DFT results

With r2SCAN+rVV10, we obtain for YPd2Si2 (I4/mmm) an atomic volume of 16.8 A^3/atom.
With GFN1-xTB (tight binding), we obtain for Al4Ga3PAs6 (Cm) (+2% equibiaxial strain in (100)) an atomic volume of 23.1 A^3/atom.
With DFT-PBE, we obtain for VZrSi2 (Pmmm) an atomic volume of 15.6 A^3/atom.
With DFT-PBEsol, we obtain for BiNaS2 (C2/m) an atomic volume of 23.5 A^3/atom.
With DFT-PBEsol, we obtain for Ga2InMn9 (P-62m) (+2% equibiaxial strain in (0001)) (remark: doubtful) an atomic volume of 12.1 A^3/atom.
With PET-OMat-S (machine-learned potential), we obtain for Hf2ZrTiO8 (Cmmm) an atomic volume of 12.3 A^3/atom.
Calculations on LiAgH2O2 (Pm) (under an applied pressure of 16 GPa) with PET-OMat-S (machine-learned potential) yield an atomic volume of 8.4 A^3/atom.
Calculations on SnZn5 (R32) with PET-OMAD-S (machine-learned potential) yield an atomic volume of 17.4 A^3/atom.
Calculations on SrPb3 (Pm-3m) (+3% biaxial strain in the (111) plane) with DFT (LDA) yield an atomic volume of 30.1 A^3/atom. Experimentally, unstrained SrPb3 (P4/mmm) has a volume of 30.84 Å³/atom (diffraction).
With PBE+U, we obtain for K2NaVO3 (P42/mnm) an atomic volume of 17.5 A^3/atom.
With DFT-r2SCAN, we obtain for CuSr2O3 (Immm) an atomic volume of 14.6 A^3/atom. Measurements on it find a volume of 14.54 Å³/atom (diffraction).
With PBEsol+SOC, we obtain for ZnCdTe2 (P-4m2) an atomic volume of 31.0 A^3/atom.
With DFT-r2SCAN, we obtain for TiTaRuCo (P4mm) an atomic volume of 14.6 A^3/atom.
Calculations on NaCl-type BaSe with MACE-MPA-0+D3(BJ) (machine-learned potential) yield an atomic volume of 35.9 A^3/atom. As measured, BaSe (Fm-3m) has a volume of 35.94 Å³/atom (diffraction).
Calculations on Cu2ZnGeTe4 (I-42m) (-1.5% uniaxial strain along [001]) with PET-OMat-S (machine-learned potential) yield an atomic volume of 27.9 A^3/atom.
With DFT-PBE, we obtain for NbFeBa2O6 (P4/mmm) (-1.5% equibiaxial strain in (001)) an atomic volume of 13.7 A^3/atom.
With DFT (LDA), we obtain for SnGeC14 (P-4m2) (-1% biaxial strain in the (001) plane) an atomic volume of 7.2 A^3/atom.
With DFT-PBE, we obtain for ZnMgSiGeO6 (R3) (+3% equibiaxial strain in (0001)) an atomic volume of 10.1 A^3/atom.
Calculations on TiHfSi2C4 (P3m1) with vdW-DF-cx yield an atomic volume of 12.3 A^3/atom.
Calculations on CoRh (R-3m) with PET-OMat-S (machine-learned potential) yield an atomic volume of 12.7 A^3/atom.
With PBE+D3(BJ), we obtain for VWS4 (P-3m1) an atomic volume of 16.9 A^3/atom.
Calculations on zinc-blende HfC (F-43m) (at 4 GPa) with PET-MAD-S 1.6+D3(BJ) (machine-learned potential) yield an atomic volume of 15.3 A^3/atom.
Calculations on AgCuNi2 (F-43m) with DFT-PBEsol yield an atomic volume of 12.2 A^3/atom.
With DFT (LDA), we obtain for Al2NAs (Pmn21) an atomic volume of 15.0 A^3/atom.